Calculated properties

We ran r2SCAN on tetragonal ZrNbN2 (P4/mmm) (+2.25% [110]/[001] shear strain) and found that its lowest optical phonon at the zone centre (negative if imaginary) is 132.3 cm⁻¹.

When orthorhombic AgSbSe3 (Cmcm) is calculated with PBEsol, the density of states within about 0.4 eV of the Fermi level is 0.295 states/eV per atom.

When BeMg3STe3 (R3m) is calculated with PBEsol, the bulk modulus is 46 GPa.

We ran mTASK on rhombohedral SiP (silicon phosphide) (R-3m) and found that its theoretical band gap is 1.3 eV. Experimentally, SiP (Cmc21) has a band gap of 1.71 eV.

We ran PET-MAD-S 1.6 (machine-learned potential) on orthorhombic Na2Li4AsSb (Pmm2) and found that its formation energy is -0.7 eV per atom.

When tetragonal Ta3WMo2 (P4/mmm) is calculated with r2SCAN, the formation energy is -0.2 eV per atom.

When Hf3ZrS8 (C2/m) is calculated with HSEsol, the theoretical smallest direct gap is 1.198 eV.

When tetragonal Nb8TeS3 (I4mm) is calculated with r2SCAN+rVV10+SOC, the volume is 19 Å³ per atom.

When rhombohedral Y3AlN4 (R-3m) (lattice parameters set to Sc3AlN4 values) is calculated with r2SCAN, the mean distance to the nearest neighbour is 2.179 Å and the mean distance from the Y site to its 6 nearest neighbours is 2.254 Å.

We ran r2SCAN on trigonal Mg2CdZnSe4 (P3m1) and found that its theoretical smallest direct gap is 1.884 eV.

We ran PBEsol on orthorhombic PrIrPt (Imma) and found that its density of states within about 0.2 eV of the Fermi level is 2.541 states/eV per atom, its spin polarisation near the Fermi level is 72.34 % and its largest spin moment on one atom is 2.002 μB.

When Sr4As2ClBr (P2/m) (+1% biaxial strain in the (100) plane) is calculated with r2SCAN+D4, the mean electronic relative permittivity is 5.031 and the long-wavelength refractive index (mean over directions) is 2.243.

When hexagonal MgZrAg (P63/mmc) is calculated with LAK, the formation energy is 0.0 eV per atom.

We ran LDA+SOC on orthorhombic IrPdO4 (Cmmm) and found that its density of states within about 0.2 eV of the Fermi level is 0.785 states/eV per atom and its largest spin moment on one atom is 0.000 μB.

When CaMn2P2 (P-3m1) (+0.75% uniaxial strain along [0001]) is calculated with r2SCAN, the lattice constant a is 3.878 Å, the lattice constant c is 6.859 Å, the density is 3.938 g/cm³, the mean distance to the nearest neighbour is 2.464 Å, the shortest distance from Mn to its first shell of neighbours is 2.347 Å and the longest distance from Mn to its first shell of neighbours is 2.356 Å. Experiment gives unstrained CaMn2P2 (trigonal CaAl2Si2-type, P-3m1) a = 4.101, c = 6.856 Å (single crystal, 300 K, single-crystal XRD).

We ran OFR2 on tetragonal W2IrPt (P4/mmm) and found that its theoretical band gap is 0.0 eV.

When cubic AlNbO4 (aluminum niobate) (F-43m) (lattice parameters set to GaNbO4 values) is calculated with HSE06, the mean distance to the nearest neighbour is 1.802 Å and the mean distance from the Al site to its 4 nearest neighbours is 1.792 Å.

We ran PET-OMat-S+D3(BJ) (machine-learned potential) on monoclinic Pb2Ca2IBr7 (Cm) and found that its volume is 35 Å³ per atom.

When monoclinic Cd3HgSTe3 (Pm) is calculated with Stillinger-Weber (force field), the volume is 31 Å³ per atom.

When triclinic CuAgCdSnS2Se2 (P1) is calculated with PBEsol, the volume is 24 Å³ per atom.

When Fe4Ga3 (I4/mmm) is calculated with r2SCAN, the net magnetic moment is 1.4 μB per atom.

We ran r2SCAN on monoclinic PtTe5 (P2/m) and found that its density of states within about 0.2 eV of the Fermi level is 0.232 states/eV per atom.

We ran optPBE-vdW on monoclinic Cd2MgSeTe2 (C2) and found that its mean electron effective mass is 0.06 electron masses.

We ran r2SCAN on rhombohedral Zr6AlO (R-3) and found that its volume is 20 Å³ per atom.

We ran r2SCAN on Ca4Pt2FeNiN2 (I4/mmm) and found that its density is 6.558 g/cm³, its mean distance to the nearest neighbour is 2.316 Å, its lattice constant a is 7.013 Å, its lattice constant c is 7.136 Å, its mean distance from Ni to its 2 nearest neighbours is 1.783 Å and its mean distance from Fe to its 2 nearest neighbours is 1.785 Å.

We ran SCAN on Na3As-type sodium phosphide and found that its formation energy is -0.5 eV per atom. Experimentally, it has a formation enthalpy of -32 kcal/mol (Na3As type).

We ran r2SCAN+D3(BJ)-ATM on orthorhombic SrCaAu2As2 (Imm2) and found that its volume is 23 Å³ per atom.

We ran rSCAN on CsLiSnBr4Cl2 (C2) (remark: doubtful: it includes the strain energy of another functional's geometry) and found that its formation energy is -1.5 eV per atom.

When orthorhombic Sc2AlN3 (Pmmn) is calculated with r2SCAN, the mean electron effective mass is 0.37 electron masses.

When monoclinic ScSbSe3 (P21/m) is calculated with r2SCAN (remark: without LO-TO splitting), the highest zone-center phonon frequency is 283 cm⁻¹.

When rhombohedral boron nitride (+2% (0001) biaxial strain, out-of-plane dimension fixed) is calculated with LDA, the theoretical smallest direct gap is 4.462 eV. When BN (hexagonal (layered), P63/mmc) is measured, the smallest direct gap is 6.42 eV (film, 300 K, photocurrent excitation spectroscopy).

We ran SOGGA11 on Ba2AuP (Fm-3m) (remark: doubtful) and found that its mean electronic relative permittivity is 17.21 and its long-wavelength refractive index (mean over directions) is 4.149.